Calculated properties

MnCoGa2 (space group #139), -0.75% uniaxial strain parallel to [001] by PBEsol -> atomic volume 12.4 Å³/atom [measured: unstrained MnCoGa2 (Fm-3m): volume 12.47 Å³/atom (diffraction)]